Calculated properties

| Compound | Symmetry | Case | Method | Result | experiment |
|---|---|---|---|---|---|
| Zn5SeS4 | I-4, #82 | - | HSE06+D3 | theoretical minimum direct energy gap 3.25 eV; theoretical electronic band gap E_g with SOC included 3.19 eV; density 4.48 g/cc; energy relative to the most stable decomposition products 4 meV per atom | - |
| YInSn | Cmcm, #63 | - | DFT-r2SCAN | modulus of elasticity in shear 25 GPa; Young's modulus (Y) 66 GPa | - |
| Ca2Ni3Si5 | Ibam, #72 | - | DFT-r2SCAN | net spin moment 0.00 Bohr magnetons per atom | - |
| Sc4Rh | I4/m | - | r2SCAN+rVV10 | bulk modulus 71 GPa | - |
| (120)-oriented Ba3ZnIn surface | Pmc21, #26 | - | DFT-r2SCAN | electron work function 2.65 eV | - |
| Rb2V3O8 | P4bm, #100 | - | r2SCAN+U | E_f -2.46 eV/atom | - |
| Mg2Si2As3P | C2 | (11-1) surface | DFT-r2SCAN | surface energy γ 0.77 J/m2 | - |
| Sr6Y2Al4O15 | C2, #5 | - | an independent-particle absorption spectrum (r2SCAN, shifted to HSE06's gap) | zero-frequency birefringence at the independent-particle level 0.020; variation of the optical absorption onset with polarisation 0.22 eV; index of refraction n(λ → ∞) at the independent-particle level 1.77; electronic contribution to the relative permittivity at the independent-particle level 3.13; abs. coeff. (589 nm) 0.00 per μm; birefringence Δn at 589 nm for a photon energy below the direct gap 0.021 | - |
| Cd3ZnS4 | P-43m, #215 | - | HSEsol | atomic volume 23.2 Å^3/atom | - |
| Ca2P2Se6 | P21/c | - | DFT-HSE06 | theoretical band gap 3.14 eV | - |
| monoclinic FePO4 | - | - | r2SCAN+U | maximum local magnetic moment 3.90 Bohr magnetons; saturation magnetic polarisation J_s 0.00 T; energy of the lowest non-ferromagnetic order relative to the ferromagnetic state -29 meV per magnetic atom | FePO4 (Pnma): ordered moment 4.15 μB (for Fe, at 2 K, by neutron diffraction, on a powder) |
| Cu2SiTe2S | Cmc21 | - | DFT-r2SCAN | net spin moment 0.00 Bohr magnetons per atom | - |
| Zr5Sn2C3 | R-3m, #166 | - | DFT-r2SCAN | net spin moment 0.00 Bohr magnetons per atom | - |
| LiTaTeO6 | R3, #146 | - | G0W0 from r2SCAN (with r2SCAN's spin-orbit coupling added) | theoretical G0W0+SOC direct band gap 5.13 eV; theoretical offset of the smallest direct gap above the band gap in G0W0 with SOC 0.29 eV | - |
| CuHg2AlS4 | I-42m, #121 | - | r2SCAN+rVV10 | E_f -0.58 eV/atom | - |
| Sr2CuWO6 | I4/m, #87 | - | r2SCAN+U | bulk modulus 143 GPa | - |
| Rb2K12Se7 | P-6, #174 | - | DFT-r2SCAN | net spin moment 0.00 Bohr magnetons per atom | - |
| Y3CuGeSe7 | P63, #173 | - | DFT-r2SCAN | E_f -1.48 eV/atom | - |
| defect chalcopyrite MnGa2Se4 | - | - | DFT-HSE06 | theoretical band gap 2.74 eV | band gap 2.5 eV (single crystal, 298 K, optical absorption edge) |
| Hf2ZrN4 | C2/m | temperature: 600, bands: hse06, carriers: electrons, doping: 19 | phonons at Γ and the response to a field (r2SCAN) | static relative permittivity supplied to AMSET 46.0; effective energy of the polar optical phonons 76 meV | - |
| Co3H | P63/mmc, #194 | - | DFT-r2SCAN | net spin moment 1.26 Bohr magnetons per atom | - |
| Fe3Ni5 | Cmmm, #65 | - | r2SCAN+DMFT at 600 K with a fixed double counting, paramagnetic, with an assumed rate for phonons | DMFT resistivity at 600 K 86 μΩ·cm; thermopower at 600 K from DMFT 9.5 uV/K | - |
| Ti2Mo3 | R-3m, #166 | spin-orbit: if heavy | DFT-r2SCAN | logarithmic moment ω_log of the Eliashberg spectral function at the r2SCAN level, after any spin-orbit correction 19.9 meV; clean-limit London penetration depth (r2SCAN, with any spin-orbit correction) 52 nm; r2SCAN superconducting coherence length in the clean limit, including any spin-orbit correction 133 nm; relative spread of the superconducting gap over the Fermi surface (r2SCAN, with any SOC correction) 33 %; electron–phonon coupling constant times mean square phonon energy (r2SCAN, including any spin–orbit correction) 289 meV² | - |
| Hf3NbC4 | R-3m | - | the Boltzmann equation for a metal (r2SCAN, scaled by Ziman's formula, with PBEsol's spin-orbit correction) | phonon contribution to the resistivity at 77 K from Ziman's formula with the r2SCAN functional and any spin-orbit coupling (SOC) correction 3.60 μΩ·cm | - |